Simulation summary

We ran DFT-r2SCAN on Zr₂YN₃ (space group P3̄m1) (remark: metallic, and in good metals electrons carry most of the heat) and found that its carrier thermal conductivity at 300 K according to the Wiedemann–Franz law is 38 W/(m K), its Pugh's ratio B/G is 1.47, its speed of sound (longitudinal) is 8.06 km/s, its shear-wave speed c_s is 4.82 km/s, its average acoustic velocity is 5.33 km/s, its Debye temperature T_D is 679 K and its κ_min is 1.8 W/(m K).
We ran DFT-r2SCAN on CoYGe₂ (space group Cmcm) (remark: metallic, and in good metals electrons carry most of the heat) and found that its carrier thermal conductivity at 300 K according to the Wiedemann–Franz law is 35 W/(m K), its Pugh's ratio B/G is 2.57, its speed of sound (longitudinal) is 5.01 km/s, its shear-wave speed c_s is 2.54 km/s, its average acoustic velocity is 2.84 km/s, its Debye temperature T_D is 326 K and its κ_min is 0.83 W/(m K).
We ran DFT-r2SCAN on YRu4P12 (space group Im-3) (remark: metallic, and in good metals electrons carry most of the heat) and found that its carrier thermal conductivity at 300 K according to the Wiedemann–Franz law is 2.8 W/(m K), its Pugh's ratio B/G is 1.64, its speed of sound (longitudinal) is 7.59 km/s, its shear-wave speed c_s is 4.40 km/s, its average acoustic velocity is 4.88 km/s, its Debye temperature T_D is 585 K and its κ_min is 1.5 W/(m K).
When BaNiSn3 (space group I4mm) is calculated with DFT-r2SCAN (remark: metallic, and in good metals electrons carry most of the heat), the carrier thermal conductivity at 300 K according to the Wiedemann–Franz law is 35 W/(m K), the Pugh's ratio B/G is 1.79, the speed of sound (longitudinal) is 3.89 km/s, the shear-wave speed c_s is 2.20 km/s, the average acoustic velocity is 2.45 km/s, the Debye temperature T_D is 247 K and the κ_min is 0.53 W/(m K).
We ran r2SCAN+rVV10 on PdLaSb₂ (space group P4/nmm) (remark: metallic, and in good metals electrons carry most of the heat) and found that its electronic thermal conductivity at 300 K from the Wiedemann–Franz law (r2SCAN) is 7.6 W/(m K), its Pugh's ratio B/G is 2.36, its speed of sound (longitudinal) is 3.76 km/s, its shear-wave speed c_s is 1.96 km/s, its average acoustic velocity is 2.19 km/s, its Debye temperature T_D is 221 K and its κ_min is 0.49 W/(m K).
When Zr4SbN2S (space group P-6m2) is calculated with DFT-r2SCAN (remark: metallic, and in good metals electrons carry most of the heat), the carrier thermal conductivity at 300 K according to the Wiedemann–Franz law is 24 W/(m K), the Pugh's ratio B/G is 1.76, the speed of sound (longitudinal) is 6.42 km/s, the shear-wave speed c_s is 3.65 km/s, the average acoustic velocity is 4.06 km/s, the Debye temperature T_D is 477 K and the κ_min is 1.2 W/(m K).
When Mg₂BaSi₂ (space group I4/mmm) is calculated with DFT-r2SCAN (remark: metallic, and in good metals electrons carry most of the heat), the carrier thermal conductivity at 300 K according to the Wiedemann–Franz law is 11 W/(m K), the Pugh's ratio B/G is 1.18, the speed of sound (longitudinal) is 5.80 km/s, the shear-wave speed c_s is 3.66 km/s, the average acoustic velocity is 4.03 km/s, the Debye temperature T_D is 417 K and the κ_min is 0.88 W/(m K).
We ran DFT-r2SCAN on Ir₇Rh₂ (space group P3̄1m) (remark: metallic, and in good metals electrons carry most of the heat) and found that its carrier thermal conductivity at 300 K according to the Wiedemann–Franz law is 100 W/(m K), its Pugh's ratio B/G is 1.60, its speed of sound (longitudinal) is 5.69 km/s, its shear-wave speed c_s is 3.32 km/s, its average acoustic velocity is 3.68 km/s, its Debye temperature T_D is 454 K and its κ_min is 1.2 W/(m K).
We ran r2SCAN+rVV10 on Ta5Se2 (space group I4/mmm) (remark: metallic, and in good metals electrons carry most of the heat) and found that its electronic thermal conductivity at 300 K from the Wiedemann–Franz law (r2SCAN) is 12 W/(m K), its Pugh's ratio B/G is 1.91, its speed of sound (longitudinal) is 3.36 km/s, its shear-wave speed c_s is 1.87 km/s, its average acoustic velocity is 2.08 km/s, its Debye temperature T_D is 233 K and its κ_min is 0.56 W/(m K).
We ran DFT-r2SCAN on SnInAg (space group Ima2) (remark: metallic, and in good metals electrons carry most of the heat) and found that its carrier thermal conductivity at 300 K according to the Wiedemann–Franz law is 32 W/(m K), its Pugh's ratio B/G is 4.00, its speed of sound (longitudinal) is 3.16 km/s, its shear-wave speed c_s is 1.37 km/s, its average acoustic velocity is 1.55 km/s, its Debye temperature T_D is 162 K and its κ_min is 0.41 W/(m K).
We ran DFT-r2SCAN on Ti2Pd3Pt3 (space group P63/mmc) (remark: metallic, and in good metals electrons carry most of the heat) and found that its carrier thermal conductivity at 300 K according to the Wiedemann–Franz law is 19 W/(m K), its Pugh's ratio B/G is 2.21, its speed of sound (longitudinal) is 5.13 km/s, its shear-wave speed c_s is 2.73 km/s, its average acoustic velocity is 3.05 km/s, its Debye temperature T_D is 369 K and its κ_min is 0.97 W/(m K).
When VNb₇ (space group I4/mmm) is calculated with DFT-r2SCAN (remark: metallic, and in good metals electrons carry most of the heat), the κ_e at 300 K (Wiedemann–Franz, PBEsol) is 27 W/(m K), the Pugh's ratio B/G is 4.82, the speed of sound (longitudinal) is 4.99 km/s, the shear-wave speed c_s is 2.01 km/s, the average acoustic velocity is 2.28 km/s, the Debye temperature T_D is 261 K and the κ_min is 0.74 W/(m K).
When PdMgEu (space group Pnma) is calculated with DFT-r2SCAN (remark: metallic, and in good metals electrons carry most of the heat), the κ_e at 300 K (Wiedemann–Franz, PBEsol) is 43 W/(m K), the Pugh's ratio B/G is 2.34, the speed of sound (longitudinal) is 3.53 km/s, the shear-wave speed c_s is 1.84 km/s, the average acoustic velocity is 2.06 km/s, the Debye temperature T_D is 214 K and the κ_min is 0.49 W/(m K).
When FeSi-type ReSi is calculated with DFT-r2SCAN (remark: metallic, and in good metals electrons carry most of the heat), the carrier thermal conductivity at 300 K according to the Wiedemann–Franz law is 9.6 W/(m K), the Pugh's ratio B/G is 2.68, the speed of sound (longitudinal) is 5.51 km/s, the shear-wave speed c_s is 2.75 km/s, the average acoustic velocity is 3.09 km/s, the Debye temperature T_D is 385 K and the κ_min is 1.1 W/(m K). In the lab, it shows a Debye temperature of 420 K (FeSi type, calorimetric, extrapolated to 0 K).
When CuTe2 (space group Pa-3) is calculated with DFT-r2SCAN (remark: metallic, and in good metals electrons carry most of the heat), the carrier thermal conductivity at 300 K according to the Wiedemann–Franz law is 10 W/(m K), the Pugh's ratio B/G is 2.45, the speed of sound (longitudinal) is 3.42 km/s, the shear-wave speed c_s is 1.76 km/s, the average acoustic velocity is 1.97 km/s, the Debye temperature T_D is 202 K and the κ_min is 0.46 W/(m K). Experimentally, CuTe2 (Pa-3) has a Debye temperature of 210 K (calorimetric, low-temperature specific heat).
When PdNdGe₂ (space group Cmcm) is calculated with DFT-r2SCAN (remark: metallic, and in good metals electrons carry most of the heat), the carrier thermal conductivity at 300 K according to the Wiedemann–Franz law is 24 W/(m K), the Pugh's ratio B/G is 2.67, the speed of sound (longitudinal) is 4.33 km/s, the shear-wave speed c_s is 2.17 km/s, the average acoustic velocity is 2.43 km/s, the Debye temperature T_D is 265 K and the κ_min is 0.64 W/(m K).